Computed values

Within rVV10, monoclinic niobium palladium sulfide (Nb₂PdS₆) [#12] is found to have a bulk modulus K of 47 GPa. Within HISS, cubic FeAl₂ intermetallic [#227] is found to have an average DOS within approximately ±0.4 eV of the Fermi level of 0.268 states/eV per atom. Within DFT (r2SCAN), triclinic K₂In₂AsP [#2] is found to have an E_mix (ref. KInP and KInAs, both C2/m) of 1.025 meV per atom. tetragonal Co₄Fe₃Ni intermetallic [#115] was studied in DFT (r2SCAN), where its average DOS within approximately ±0.4 eV of the Fermi level equals 0.655 states/eV per atom, its spin polarization near the Fermi level equals -60.76 % and its maximum local spin moment equals 2.996 μB. Within HISS, the (001) face of orthorhombic tantalum cobalt boride (TaCo₂B₄) [#71] (18.5 Å film) is found to have a work function of 5.49 eV. A 2D sheet of trigonal PdSeS [#156] (3 layers) was studied in HSE06+D3(BJ), where its calculated VBM–CBM gap equals 0.00 eV. Experimentally, bulk PdSeS (alloy, Pbca) has a band gap of 0.65 eV. Hf_In (q = 0) in hexagonal Hf₆PdIn₂ intermetallic [#189] (27-atom cell, from the pure elements) was studied in vdW-DF3-opt2 (remark: doubtful: it includes the strain energy of another functional's geometry), where its formation enthalpy equals 0.53 eV. Within hybrid DFT (HSE06), S_O in cubic ruthenium copper oxide (Ru₄Cu₃O₁₂) [#204] (1 in 24) is found to have an average DOS within approximately ±0.4 eV of the Fermi level of 0.152 states/eV per atom. Cr substituting for V in TaNb2VN4 [P-6m2] (1 in 4) was studied in MS-PBEl, where its average DOS within approximately ±0.4 eV of the Fermi level equals 0.166 states/eV per atom. Sc_Hf (q = 0) in tetragonal ScHfZr₂ intermetallic [#123] (32-atom cell, from the pure elements) was studied in MACE-MPA-0 (machine-learned potential), where its formation enthalpy equals -0.11 eV. Ba_La in tetragonal lanthanum platinum aluminum germanide (La₂Pt₄AlGe₃) [#115] (1 in 8) was studied in vdW-DF-cx, where its average DOS within approximately ±0.4 eV of the Fermi level equals 0.555 states/eV per atom. Ta_Ru in tetragonal Ru₂Al₃ intermetallic [#139] (1 in 10) was studied in mBEEF (remark: doubtful: it includes the strain energy of another functional's geometry), where its substitutional energy equals 2.28 eV. Within DFT (PBEsol), Ti_Ta in trigonal TaNbW₄ intermetallic [#164] (1 in 6) is found to have a substitutional energy of 0.03 eV. Within rev-vdW-DF2, Sc_W (site 2 of 2) in trigonal Nb₂W₂S₇Te [#156] (1 in 6) is found to have an average DOS within approximately ±0.4 eV of the Fermi level of 0.527 states/eV per atom. Within DFT (PBEsol), Al_Ni in rhombohedral strontium nickel iridium oxide (Sr₃NiIrO₆) [#167] (1 in 4) (remark: doubtful) is found to have a substitutional energy of -5.17 eV. Within HSE06+D3(BJ), Sb4AsTe7 [P-3m1] is found to have an average DOS within approximately ±0.4 eV of the Fermi level of 0.332 states/eV per atom. monoclinic YNbO₄ was studied in DD-r²SCANH, where its calculated largest energy gap near the Fermi level equals 6.063 eV and its calculated highest occupied to lowest unoccupied eigenvalue gap equals 6.063 eV. Measurements on YNbO4 (C2/c) find a band gap of 4.56 eV (monoclinic fergusonite, powder, 300 K, diffuse reflectance). Within DFT (PBEsol), the (010) face of orthorhombic scandium indium nitride (Sc₂InN₃) [#59] (6.8 Å film) is found to have an ionization potential (IP) of 3.98 eV. Within r²SCAN+SOC, a 2D sheet of monoclinic HfZr₂Se₃Te₃ [#8] (1 layer) is found to have a work function of 4.96 eV. Within SevenNet-0 (machine-learned potential), orthorhombic Bi₄SeTe₅ [#44] is found to have a V/N of 33.6 Å3/atom. Within DFT (PBEsol), Cu substituting for In in wurtzite InAs [P63mc] (1 in 18) (remark: doubtful) is found to have a substitutional energy of 1.50 eV. Within hybrid DFT (HSE06), Vac_Pd (q = 0) in rhombohedral PdCu₆ intermetallic [#166] (28-atom cell) is found to have an average DOS within approximately ±0.4 eV of the Fermi level of 0.221 states/eV per atom. Within DFT (PBEsol), the (110) surface of InAl5 [P4/mmm] (4.2 Å film) (remark: doubtful) is found to have an average DOS within approximately ±0.2 eV of the Fermi level of 0.544 states/eV per atom. Within hybrid DFT (HSE06), the (0001) face of D024 ZrPt₃ (11.5 Å film) (remark: doubtful: it includes the strain energy of another functional's geometry) is found to have a surface formation energy of 2.06 J m⁻².